DFT results

We ran rev-vdW-DF2 on Sn5C4Ge in R3m and found that its density of states within about 0.2 eV of the Fermi level is 0.211 states/eV per atom.
When CrMoN2 in Pmm2 is calculated with DFT-LDA, the density of states within about 0.2 eV of the Fermi level is 0.623 states/eV per atom.
When Sn2CuAu in P-3m1 (-1.5% [0001] uniaxial strain) is calculated with LDA (VWN), the density of states within about 0.2 eV of the Fermi level is 0.320 states/eV per atom and the mean Fermi velocity is 11.34 10⁵ m/s.
When Y2Re4SiGeC2 in Amm2 (-3.6% biaxial strain in the (001) plane) is calculated with DFT (r2SCAN) (remark: doubtful: the average over energy may be far from the value at the Fermi level itself, and can even change the other way), the density of states within about 0.2 eV of the Fermi level is 0.535 states/eV per atom.
We ran DFT (PBE) on MoWTaSi6 in Cm (+4.5% [100]/[010] shear strain) and found that its density of states within about 0.2 eV of the Fermi level is 0.252 states/eV per atom.
We ran DFT (r2SCAN) on B2 AuTi in Pm-3m and found that its density of states within about 0.2 eV of the Fermi level is 0.804 states/eV per atom, its mean Fermi velocity is 3.748 10⁵ m/s, its spin polarisation near the Fermi level is 23.64 % and its largest spin moment on one atom is 0.951 μB. Experiment gives AuTi (Pmma) an ordered moment of 0.15 μB (for Ti, at 2 K, by neutron diffraction, on a polycrystal).
When SnHfSSe3 in Pm is calculated with r2SCAN+D3(BJ) (remark: doubtful), the density of states within about 0.2 eV of the Fermi level is 0.079 states/eV per atom.
When Au2PbPBi in Amm2 is calculated with DFT (PBEsol), the density of states within about 0.2 eV of the Fermi level is 0.416 states/eV per atom.